compound	space group	case	theory	remark	bulk modulus [GPa]	expt.
NbN	Fm-3m	-	PET-OMAD-S (machine-learned potential)	-	350	bulk modulus = 348 GPa
BiInSe₂Te	R3m, No. 160	-	PBEsol+D3	-	54	-
Sr₂HfZrO₆	P4/m, No. 83	-	MACE-MPA-0 (machine-learned potential)	-	149	-
ScPd₃	Pm3̄m, No. 221	on the lattice of LaPd3	PET-OMat-S (machine-learned potential)	-	59	-
SnGe	P3̄m1, No. 164	-	PET-MAD-S 1.6 (machine-learned potential)	-	47	-
CaZn₂PSb	P3m1, No. 156	-	PET-MAD-S 1.6 (machine-learned potential)	-	57	-
LiBr	P6₃/mmc, No. 194	-	PET-OMAD-S+D3(BJ) (machine-learned potential)	-	31	LiBr (Fm-3m): bulk modulus = 23.8 GPa
LiAlS₂	P3m1, No. 156	-	PET-MAD-S 1.6 (machine-learned potential)	-	43	-
trigonal Te	-	-	LDA	-	41	bulk modulus = 23 GPa (298 K)
Sr₂TiNbO₆	P4/mmm, No. 123	-	SevenNet-0 (machine-learned potential)	-	163	-
Cd₃Be₂S₅	R3m, No. 160	-	PET-OMat-S (machine-learned potential)	-	60	-
ZnHg₅S₆	Pm, No. 6	-	Stillinger-Weber (force field)	-	69	-
fluorite-type PtGa₂	Fm3̄m, No. 225	-	PBEsol	-	130	-
WVN2	P-3m1	-	SevenNet-0 (machine-learned potential)	-	374	-
CoPtCu₆	P6̄m2, No. 187	-	PET-OMat-S (machine-learned potential)	-	153	-
hexagonal La₂O₃	-	-	AM05	-	120	bulk modulus = 102 GPa (powder, high-pressure X-ray diffraction)
L12 MnPt₃	-	-	PBE	-	216	-
GaAl₂AsSb₂	P3m1, No. 156	-	LDA	-	61	-
cubic BaTiO₃	Pm3̄m, No. 221	-	PBE	-	163	bulk modulus = 200 GPa (cubic perovskite)
HfNbC₂	P6̄m2, No. 187	-	MACE-MPA-0 (machine-learned potential)	-	230	-
NiHgF₃	Pm3̄m, No. 221	-	MACE-MPA-0 (machine-learned potential)	-	106	-
SrCaNb₂O₆	Fm3̄m, No. 225	-	MACE-MPA-0 (machine-learned potential)	-	182	-
Pt₄Co₂Ge₃	Amm2, No. 38	-	PET-OMat-S (machine-learned potential)	-	177	-
Hf₂Nb₂TiC₅	I4mm, No. 107	-	PET-OMat-S (machine-learned potential)	-	253	-
Ga₃AlN₄	P3m1, No. 156	-	PBE	-	177	-
Si	-	-	PBEsol	-	94	bulk modulus = 98 GPa (isothermal)
NaCu₂	Fd3̄m, No. 227	on the lattice of NaAg2	MACE-MPA-0 (machine-learned potential)	-	10	-
NbMnFe4	P-6m2	-	PET-OMat-S (machine-learned potential)	-	106	-
Au	Fm-3m	-	optB88-vdW	-	147	bulk modulus = 165 GPa (typical value)
Rb₂Cs₂PBr	R3̄m, No. 166	on the lattice of Rb2Cs2PCl	PET-MAD-S 1.6 (machine-learned potential)	-	13	-
FeGe₂SeTe₂	P3m1, No. 156	-	MACE-MPA-0 (machine-learned potential)	not the ground state	41	-
rock-salt BaSe	-	-	SevenNet-0 (machine-learned potential)	-	40	bulk modulus = 43.4 GPa